DFT results

## Fe-Co compound FeCo<sub>7</sub> [Fm-3m, no. 225]
DFT (r2SCAN) results
J<sub>s</sub>: 2.06 T
degree of spin polarisation at the Fermi energy: -59 %

## YAm5N6 [C2/m]
DFT (r2SCAN) results
J<sub>s</sub>: 1.88 T
degree of spin polarisation at the Fermi energy: 100 %

## yttrium gold telluride Y<sub>5</sub>Au<sub>2</sub>Te<sub>2</sub> [Cmce, no. 64]
r2SCAN+rVV10 results
J<sub>s</sub>: 0.040 T
degree of spin polarisation at the Fermi energy: -33 %

## cesium americium bromide Cs<sub>2</sub>AmBr<sub>5</sub> [Pnma, no. 62]
r2SCAN+rVV10 results
J<sub>s</sub>: 0.22 T

## Cr-Co-Os compound CrCo<sub>2</sub>Os [Cmcm, no. 63]
DFT (r2SCAN) results
J<sub>s</sub>: 0.20 T
degree of spin polarisation at the Fermi energy: 35 %

## V2CrNi [P4/mmm]
DFT (r2SCAN) results
J<sub>s</sub>: 0.41 T
degree of spin polarisation at the Fermi energy: 42 %

## barium indium neptunium sulfide Ba<sub>2</sub>InNpS<sub>6</sub> [P2<sub>1</sub>/c, no. 14]
r2SCAN+rVV10 results
J<sub>s</sub>: 0.090 T

## Ba-Ca-Mg-Pd compound BaCaMg<sub>2</sub>Pd [P4/mmm, no. 123]
DFT (r2SCAN) results
J<sub>s</sub>: 0.061 T
degree of spin polarisation at the Fermi energy: 6 %

## gadolinium ruthenium silicide GdRu<sub>2</sub>Si<sub>2</sub> [I4/mmm, no. 139]
DFT (r2SCAN) results
J<sub>s</sub>: 1.00 T
degree of spin polarisation at the Fermi energy: -13 %
measured: saturation moment per atom 1.4 μB (ThCr2Si2-type tetragonal, forced ferromagnetic, single crystal, 5 K, magnetization)

## Li3PaNp2Te6 [C2/m]
r2SCAN+rVV10 results
J<sub>s</sub>: 0.33 T
degree of spin polarisation at the Fermi energy: 98 %

## Ba<sub>2</sub>VO(PO<sub>4</sub>)<sub>2</sub> [C2/c, no. 15]
r2SCAN+U results
J<sub>s</sub>: 0.054 T

## MnCo4In [F-43m]
DFT (r2SCAN) results
J<sub>s</sub>: 1.61 T
degree of spin polarisation at the Fermi energy: -66 %

## La-Au compound La<sub>5</sub>Au [Cm, no. 8]
DFT (r2SCAN) results
J<sub>s</sub>: 0.009 T
degree of spin polarisation at the Fermi energy: -5 %

## thorium plutonium oxide Th<sub>3</sub>PuO<sub>8</sub> [R-3m, no. 166]
DFT (r2SCAN) results
J<sub>s</sub>: 0.27 T

## lithium scandium plutonium chloride LiScPuCl<sub>6</sub> [P-31c, no. 163]
r2SCAN+rVV10 results
J<sub>s</sub>: 0.32 T
degree of spin polarisation at the Fermi energy: 100 %

## EuGe(PO<sub>4</sub>)<sub>2</sub> [C2/m, no. 12]
DFT (r2SCAN) results
J<sub>s</sub>: 0.56 T

## V2Mn3Ga3 [Immm]
DFT (r2SCAN) results
J<sub>s</sub>: 0.36 T
degree of spin polarisation at the Fermi energy: 1 %

## La-Ag-Zn compound La<sub>2</sub>Ag<sub>2</sub>Zn [C2/m, no. 12]
DFT (r2SCAN) results
J<sub>s</sub>: 0.019 T
degree of spin polarisation at the Fermi energy: -6 %

## scandium hafnium tin carbide Sc<sub>2</sub>Hf<sub>2</sub>Sn<sub>2</sub>C [I4/mmm, no. 139]
DFT (r2SCAN) results
J<sub>s</sub>: 0.031 T
degree of spin polarisation at the Fermi energy: -6 %

## potassium sodium plutonium iodide K<sub>3</sub>Na<sub>3</sub>PuI<sub>8</sub> [R-3m, no. 166]
r2SCAN+U results
J<sub>s</sub>: 0.11 T

## ordered Zr<sub>0.5</sub>Ti<sub>1.5</sub>Co [Cmcm, no. 63]
DFT (r2SCAN) results
J<sub>s</sub>: 0.003 T
degree of spin polarisation at the Fermi energy: 16 %

## magnesium tantalum fluoride MgTaF<sub>6</sub> [P-1, no. 2]
DFT (r2SCAN) results
J<sub>s</sub>: 0.10 T

## Ca8Mg2Ni [C2/m]
DFT (r2SCAN) results
J<sub>s</sub>: 0.00 T
degree of spin polarisation at the Fermi energy: -6 %

## C<sub>9</sub>H<sub>8</sub>CuN<sub>4</sub>O<sub>3</sub> [P-1, no. 2]
r2SCAN+rVV10 results
J<sub>s</sub>: 0.045 T